DFT results

When CaCl2-type CaBr2 is calculated with r²SCAN-L, the computed electronic band gap is 4.91 eV.

When NaMnF3 [Pnma, no. 62] is calculated with HSEsol, the computed electronic band gap is 4.77 eV.

We ran optB88-vdW on columbite-type NiNb2O6 and found that its enthalpy of formation is -2.49 eV per atom.

We ran vdW-DF3-opt2 on szomolnokite (FeSO4·H2O) and found that its enthalpy of formation is -1.25 eV per atom. In the lab, FeSO4·H2O (C2/c) shows a formation enthalpy of -297.3 kcal/mol for FeSO4(H2O) (szomolnokite).

When rock-salt SmTe [Fm-3m] (4f electrons in the valence) is calculated with BLYP, the V/N is 37.2 Å3/atom.

We ran r²SCAN+D3 on BaMn2Sb2 [I4/mmm] (remark: D3 may have made this false) and found that its V/N is 27.4 Å3/atom.

We ran BEEF-vdW on Hg2SO4 [P2/c, no. 13] and found that its cell length a is 6.345 Å, its lattice parameter b is 4.749 Å, its lattice parameter c is 8.865 Å and its interaxial angle β is 92.97 °. In experiments on it, a = 6.28, b = 4.427, c = 8.367 Å (X-ray diffraction, on the paper's own axes).

When K2Mo3O10 [C2/c, no. 15] is calculated with LDA, the cell length a is 13.765 Å, the lattice parameter b is 7.613 Å, the lattice parameter c is 8.671 Å and the interaxial angle β is 99.52 °.

When CaBi2 [Cmcm] is calculated with revPBE, the V/N is 32.4 Å3/atom. Experimentally, CaBi2 (Cmcm) has a volume of 30.82 Å³/atom (diffraction).

When huntite-type GdFe3(BO3)4 is calculated with HSE06, the enthalpy of formation is -2.39 eV per atom.

We ran optB86b-vdW on rhombohedral BiFeO3 [R3c, no. 161] and found that its spin magnetic moment μS on the iron atom is 3.45 μB. In the lab, BiFeO3 (R3c) shows an ordered moment of 3.7 μB (perovskite, for Fe, neutron diffraction).

When rock-salt SrSe [Fm-3m] is calculated with OFR2, the second-order elastic constant C33 is 110 GPa, the second-order elastic constant C44 is 22.7 GPa and the second-order elastic constant C66 is 22.7 GPa.

We ran PBE0 on ZrCl3 [P6_3/mcm, no. 193] and found that its V/N is 33.9 Å3/atom. When ZrCl3 (C2/m) is measured, the volume is 40.84 Å³/atom (diffraction).

When sinoite (Si2ON2) is calculated with AM05, the V/N is 12.0 Å3/atom. In experiments on it, the volume is 11.76 Å³/atom (diffraction).

We ran r²SCAN on Ba3V4O13 [C2/c, no. 15] (on the r2SCAN+D4 structure) and found that its electronic contribution to the dielectric constant is 3.35.

We ran r²SCAN0 on C15 LaRh2 [Fd-3m, no. 227] and found that its cell length a is 7.598 Å. In experiments on it, a = 7.628 Å (diffraction).

When rutile CrO2 [P4_2/mnm, no. 136] is calculated with SCAN, the net magnetization is 0.67 μ_B/atom. As measured, it has a saturation moment per atom of 0.677 μB (extrapolated to 0 K).

We ran PBE+D3 on CdI2-type CoBr2 (remark: D3 may have made this false) and found that its cell length a is 3.694 Å and its lattice parameter c is 6.008 Å. As measured, it has a = 3.69 Å.

We ran HSE06 on rutile SnO2 [P4_2/mnm, no. 136] and found that its enthalpy of formation is -1.69 eV per atom. Experiment gives SnO2 (P42/mnm) a formation enthalpy of -577.6 kJ/mol (298 K).

We ran LAK on rock-salt HfC and found that its second-order elastic constant C33 is 532 GPa, its second-order elastic constant C44 is 190 GPa and its second-order elastic constant C66 is 190 GPa. In experiments on it, the C44 is 180 GPa.

We ran r²SCAN+rVV10 on calcite-type FeBO3 (remark: the highest of several in any direction; with HSE06's ε∞) and found that its LO phonon frequency at Γ is 1392 cm-1.

When Ba(IO3)2·H2O [C2/c] is calculated with BLYP, the enthalpy of formation is -0.99 eV per atom. Measurements on Ba(IO3)2·H2O (C2/c) find a formation enthalpy of -316 kcal/mol for Ba(IO3)2(H2O) (298 K).

We ran r²SCAN+rVV10 on Cs2HgSn3Se8 [P2_12_12_1, no. 19] and found that its E_coh is 3.17 eV per atom.

When CsSmGeSe4 [P2_12_12_1, no. 19] is calculated with SCAN, the V/N is 31.9 Å3/atom. In the lab, it shows a volume of 31.04 Å³/atom (298 K, diffraction).